First-principles data

CsCl-type TiRu / r²SCAN / density of electronic states g(E) within roughly 0.2 eV on either side of the Fermi level: 0.234 states/eV per atom / avg. Fermi velocity v_F: 6.995 10⁵ m/s / direction-averaged ω_p: 4.707 eV / (ρλ)_avg over directions: 16.60 10⁻¹⁶ Ω m²
TiSi3C4 (space group P-4m2), +2% biaxial strain in the (001) plane, other dimensions held / r²SCAN (remark: doubtful) / electron band mass: 0.39 m₀
W-Cu compound WCu (space group P4/nmm) / PET-OMAD-S (machine-learned potential) / single-crystal elastic constant C44: 70.83 GPa / ν_VRH: 0.348 / polycrystalline longitudinal sound velocity: 4.585 km/s / speed of sound (shear waves, polycrystal): 2.212 km/s / Debye temperature from elastic wave velocities: 308.2 K
GaAlBP3 (space group P3m1) / PET-OMAD-S (machine-learned potential) / single-crystal elastic constant C44: 48.51 GPa / ν_VRH: 0.265 / hardness (Vickers, empirical estimate): 8.168 GPa / polycrystalline longitudinal sound velocity: 7.254 km/s / speed of sound (shear waves, polycrystal): 4.100 km/s / Debye temperature from elastic wave velocities: 525.5 K
zinc-blende ZnS (space group F-43m), -1% uniaxial strain along [111] / AM05 / strain energy per atom: 0.745 meV/atom / applied uniaxial stress (σ > 0 for tension): -1.247 GPa
HfB (hafnium monoboride) (space group Fm-3m), on the lattice of HfC / r²SCAN / density of electronic states g(E) within roughly 0.2 eV on either side of the Fermi level: 0.460 states/eV per atom / avg. Fermi velocity v_F: 7.804 10⁵ m/s
L12 ScPt3 / optB88-vdW / V/N: 16.1 Å^3/atom [observed: volume 15.45 Å³/atom (diffraction)]
ordered Mo0.5W0.5C (space group Pmm2), 1 + 1 superlattice / PET-OMat-S (machine-learned potential) / V/N: 10.5 Å^3/atom
KBiS2 (space group R-3m) / PET-OMAD-S (machine-learned potential) / single-crystal elastic constant C44: 26.14 GPa / ν_VRH: 0.245 / polycrystalline longitudinal sound velocity: 3.848 km/s / speed of sound (shear waves, polycrystal): 2.236 km/s / Debye temperature from elastic wave velocities: 247.5 K
indium aluminum nitride In2AlN3 (space group I-4m2), +3.6% uniaxial strain along [001] / HSE06@PBE / calculated bandgap energy: 1.40 eV
3C-SiC (space group F-43m), -1% uniaxial strain along [001] / GGA-PBEsol / bulk elastic modulus: 226 GPa [observed: unstrained SiC (β, F-43m): bulk modulus 220 GPa]
InAlPAs (space group P3m1) / GGA-PBEsol / Debye temperature from elastic wave velocities: 325.7 K
Ge2Si (space group I4_1/amd) / GGA-PBEsol / V/N: 21.9 Å^3/atom
magnesium cadmium telluride MgCd2Te3 (space group P3m1) / GGA-PBE / reciprocal of the direction-averaged inverse hole effective mass: 0.230 m₀
hafnium nickel germanide HfNiGe (space group F-43m), -2.4% biaxial strain in the (001) plane / GGA-PBEsol / lowest zone-centre optic mode frequency (negative when imaginary): 188.6 1/cm / isotropic average of the lattice thermal conductivity tensor at 300 K: 20.53 W/m·K / κ_L (⊥ c, 300 K): 21.47 W/m·K / lattice thermal conductivity in the c direction at 300 K: 18.66 W/m·K / isotropic average of the lattice thermal conductivity tensor at 300 K in the absence of isotopic disorder: 21.35 W/m·K
rock-salt strontium selenide (space group Fm-3m) / PBE0@PBE / calculated smallest valence-to-conduction band gap at the same k-point: 4.430 eV [observed: smallest direct gap 4.47 eV (NaCl structure, 2 K, at X)]
zinc-blende indium arsenide (space group F-43m), at 4.5 GPa / GGA-PBE (remark: without LO-TO splitting) / top zone-centre optical mode: 220 1/cm [observed: InAs (zinc blende, F-43m) at ambient pressure: highest zone-centre phonon 218.7 cm⁻¹ (300 K, micro-Raman backscattering)]
TaP (tantalum phosphide) (space group P-6m2) / GGA-PBEsol / V/N: 15.5 Å^3/atom
ordered Ta0.5Nb0.5C (space group P4/mmm) / MACE-MPA-0 (machine-learned potential) / heat of formation: -0.59 eV atom⁻¹
cubic zirconium oxysulfide / GGA-PBEsol / V/N: 15.3 Å^3/atom [observed: volume 15.40 Å³/atom (diffraction)]
Sc3AlN4 (space group R-3m) / GGA-PBEsol (remark: doubtful: the gap is so narrow that the bands may be crossed or inverted) / calculated bandgap energy: 0.12 eV
InGaN2 (space group P-4m2), +2.4% uniaxial strain along [001], other dimensions held / GGA-PBE / calculated bandgap energy: 0.23 eV [observed: In0.5Ga0.5N (alloy, wurtzite, P63mc): band gap 1.75 eV (film, 295 K, optical absorption)]
AlB2-type LuB2 (space group P6/mmm) / GGA-PBEsol (remark: doubtful) / ab-plane electron-phonon resistivity at 300 K: 9.192 μΩ cm / c-axis resistivity due to electron-phonon scattering at 300 K: 10.36 μΩ cm / electron-phonon mass enhancement parameter λ: 0.358
ordered CdS0.5Te0.5 (space group P-4m2), -0.75% biaxial strain in the (001) plane / HSE06@PBE / calculated bandgap energy: 1.21 eV
gamma-potassium nitrate / GGA-PBEsol / V/N: 15.2 Å^3/atom [observed: volume 15.53 Å³/atom (298 K, diffraction)]
L12 AuAg3 (space group Pm-3m) / GGA-PBEsol / bulk elastic modulus: 132 GPa
B3 zinc oxide, -0.75% biaxial strain in the (001) plane / GW (G0W0@PBE) / calculated smallest valence-to-conduction band gap at the same k-point: 1.789 eV [observed: unstrained ZnO (zinc blende, F-43m): band gap 3.27 eV]
fcc silver, at 20 GPa / GGA-PBEsol / electron-phonon mass enhancement parameter λ: 0.089 / mean free path of electrons at 300 K: 71.11 nm [observed: Ag (Fm-3m) at ambient pressure: electron–phonon coupling constant 0.1 (empirical, from tunnelling, Tc and specific heat)]
tantalum niobium carbide TaNbC (space group P3m1) / r²SCAN / single-crystal elastic constant C13: 135.1 GPa / single-crystal elastic constant C33: 488.6 GPa / single-crystal elastic constant C44: 111.3 GPa / direction-averaged ω_p: 3.373 eV / ω_p (basal plane): 3.244 eV / (ρλ)_avg over directions: 24.02 10⁻¹⁶ Ω m²
rutile tin dioxide / GGA-PBEsol / Voigt–Reuss–Hill shear modulus: 86.83 GPa / Hill Young's modulus E_H: 226.1 GPa / single-crystal elastic constant C11: 226.8 GPa / single-crystal elastic constant C12: 162.2 GPa / single-crystal elastic constant C13: 142.4 GPa [observed: shear modulus 101.7 GPa, Young's modulus 263 GPa (298 K), C11 261.7 GPa (single crystal), C12 177.2 GPa (cassiterite (rutile structure), 298 K), C13 155.5 GPa (cassiterite (rutile structure), 298 K)]
tetragonal PTO (space group P4mm), -0.8% biaxial strain in the (001) plane / PET-MAD-S 1.6 (machine-learned potential) / strain energy per atom: 0.586 meV/atom / average in-plane stress (tensile positive): -0.825 GPa
TiSi3Ru4 (space group Im-3m) / GGA-PBEsol / speed of sound (shear waves, polycrystal): 4.024 km/s / Debye temperature from elastic wave velocities: 573.3 K